DFT results

Within GGA-PBEsol, Rb3ReH6 (space group Fm-3m) is found to have a net magnetization of 0.20 μB per atom. Within rVV10, C25H23NS (space group C2) is found to have a direction-averaged hole mass mh (harmonic mean) of 4.514 mₑ. TiSe3 (space group Cmcm) (-1.2% biaxial strain in the (010) plane) was studied in r2SCAN+D3(BJ), where its largest Se–ligand distance in the first coordination shell equals 2.926 Å and its out-of-plane strain normal to (010) equals 0.482 %. the Ni-Co-Pt-Al compound Ni2Co2PtAl5 (space group C2/m) (same cell size and shape as Ir2Co2PtAl5) was studied in GGA-PBEsol, where its net magnetization equals 0.08 μB per atom. Within HSE06 hybrid DFT, KLiMg3O4 (space group Cm) (remark: doubtful: the result may have an error that comes from the set-up or the analysis) is found to have a first-shell ⟨d⟩ at the Mg site of 1.972 Å. Within HSE06 hybrid DFT, copper silver molybdenum telluride (CuAg3Mo2Te8) (space group F222) is found to have a calculated band gap of 0.46 eV. the Ir-Ni-Cu-Ag compound IrNi5CuAg (space group Immm) was studied in SOGGA (remark: doubtful: it includes the strain energy of another functional's geometry), where its formation enthalpy equals 0.15 eV per atom. magnesium antimonate (space group P-31m) was studied in GGA-PBEsol, where its bulk modulus B0 equals 123 GPa. the Zr-Ir-Sn-Al compound Zr2Ir2SnAl (space group P-6m2) was studied in AM05, where its mean atomic volume equals 17.3 Å3/atom. NiNb2S4Se2 (space group C2/m) was studied in DFT-LDA, where its DOS within ~0.2 eV of EF equals 0.195 states/eV per atom. ordered Sr0.8Ca0.2S (space group I4/mmm) was studied in MS2 (remark: doubtful), where its electron effective mass m* equals 0.42 mₑ. the Ru-Au compound Ru5Au (space group P4/mmm) (same cell size and shape as Pt5Au) was studied in r2SCAN meta-GGA, where its bulk modulus B0 equals 143 GPa. Within HSE12s, HfTaGe (space group I4/mmm) is found to have a mean atomic volume of 18.3 Å3/atom. Ga2Ti2O7 (space group C2/m) was studied in HSE06 hybrid DFT, where its calculated minimum direct band gap equals 4.948 eV. lanthanum palladium aluminum silicide (La2Pd4Al3Si) (space group P-4m2) (same cell size and shape as La2Pd4Ga3Si) was studied in MS-PBEl, where its calculated band gap equals 0.00 eV. Within DFT-LDA, ZrSnSe2Te2 (space group P2/m) is found to have a formation enthalpy of -0.64 eV per atom. Within HSE06 hybrid DFT, lead cadmium zinc selenide (PbCd2ZnSe4) (space group P1) is found to have a mean atomic volume of 28.2 Å3/atom. Within GGA-PBEsol, Au3Ge (space group Pm-3m) is found to have a D_calc of 15.91 g/cc, a mean nearest-neighbour distance of 2.904 Å, a lattice constant a of 4.107 Å and a shortest Au nearest-neighbor distance of 2.904 Å. Within HSE06 hybrid DFT, Ni5Sn (space group R32) (spins ferromagnetic) is found to have a calculated band gap of 0.00 eV. Within rigid-ion Morse (force field), strontium tin oxide (Sr3Sn2O7) (space group Cmcm) is found to have a mean atomic volume of 14.4 Å3/atom. Experiment gives it a volume of 14.12 Å³/atom (diffraction). Within GGA-PBEsol, palladium silicide (Pd6Si) (space group P4/mmm) is found to have a softest optical mode frequency at q = 0 (negative if unstable) of 87.26 cm⁻¹. calcium silver antimonide (CaAg6Sb2) (space group P4/mmm) was studied in WC, where its DOS within ~0.2 eV of EF equals 0.314 states/eV per atom. Within HSE06 hybrid DFT, scandium gallium aluminum nitride (ScGaAlN3) (space group P3m1) (+5.4% shear, axes [0001] and [11-20]) is found to have a calculated band gap of 2.41 eV. RbIrS2 (space group P63/mmc) was studied in r2SCAN meta-GGA, where its electron effective mass m* equals 0.41 mₑ.